Computed values

crystal & space group & case & lab value & functional & remark & result \\
\hline
NiIrCl5 & C2/m & - & - & r2SCAN+U+rVV10 & - & density 4.72 g/cm³ \\
In3N & P6_3/mcm & - & - & r2SCAN meta-GGA & - & density 7.20 g/cm³; energy above competing phases 270 meV/atom; cohesive energy 2.78 eV/atom; states at Fermi level 0.19 per eV per atom \\
Y2Mn2O7 & Fd-3m & - & volume = 11.06 Å³/atom (298 K, diffraction) & r2SCAN meta-GGA & - & volume 11 Å³/atom \\
Co3Zn & Fm-3m & - & - & r2SCAN meta-GGA & - & volume 11 Å³/atom \\
gadolinium(III) oxide & R-3c & - & Gd2O3 (Ia-3): formation enthalpy = -1819.6 kJ/mol, or -3.7718 eV/atom (298.15 K) & r2SCAN meta-GGA & - & formation energy -3.7 eV/atom \\
ScTa3N6 & Ia-3 & - & - & r2SCAN+rVV10 & - & magnetic moment 0.0 μB/atom \\
ZnBe(SeO4)2 & P-4 & - & - & HSE06 hybrid DFT & - & calculated least direct gap 5.85 eV \\
MnAlZrO5 & Pbam & - & - & r2SCAN+U & - & magnetic moment 0.0 μB/atom \\
MnIrO4 & I4_1md & - & - & r2SCAN+U & the magnetic order is undecided & magnetic moment 0.3 μB/atom \\
Sm5Co7BH9 & P4/nmm & - & - & revTPSS & - & formation energy -0.5 eV/atom \\
Ni2Pd5Cu4Au & P-3m1 & - & - & r2SCAN meta-GGA & the magnetic order is undecided & largest atomic moment 1.15 μB; magnetisation 0.20 T; size of the spin polarisation at Fermi level 53 % \\
Ge5C2F2 & P1 & - & - & r2SCAN+rVV10 & - & volume 17 Å³/atom \\
CuVMoI6 & P4_2/m & - & - & r2SCAN+U+rVV10 & - & largest atomic moment 2.62 μB; magnetisation 0.00 T; lead of parallel spins over the best other order -62.2 meV per magnetic atom \\
CuFeInO4 & P2/m & - & - & r2SCAN+U+rVV10 & - & calculated band gap 1.0 eV \\
InC2 & P4_2/mmc & - & - & r2SCAN+rVV10 & - & formation energy 1.1 eV/atom \\
NbCo2 & Immm & - & NbCo2 (Fd-3m): formation enthalpy = -13.7 kcal/mol, or -0.198 eV/atom (298 K) & vdW-DF-cx & - & formation energy 0.0 eV/atom \\
Cs2Se2O7 & C2/c & - & - & r2SCAN meta-GGA & - & volume 21 Å³/atom \\
Fe2CO2F6 & Ima2 & - & - & r2SCAN+rVV10 & - & calculated least direct gap 2.43 eV \\
V4SiAs4 & P2_1/m & - & - & r2SCAN+rVV10 & - & magnetic moment 0.0 μB/atom \\
KBaRuH6 & I-4m2 & double counting: following, bands: pbesol, kelvin: 600 & - & PBEsol+DMFT at 600 K & - & share of one kind of magnetic ion in the states at the poorer edge of the gap by DMFT 81 % \\
Au4S & P-43m & - & - & r2SCAN+rVV10 & - & density 13.78 g/cm³; energy above competing phases 80 meV/atom; cohesive energy 3.62 eV/atom \\
KAlSiAs2 & P6_3mc & - & - & r2SCAN+rVV10 & - & magnetic moment 0.0 μB/atom \\
Na2CoAlO4 & P2/c & - & - & r2SCAN meta-GGA & - & shear modulus 108 GPa; Young's modulus 262 GPa \\
YMn2AlC & Cmcm & - & - & r2SCAN meta-GGA & - & volume 15 Å³/atom \\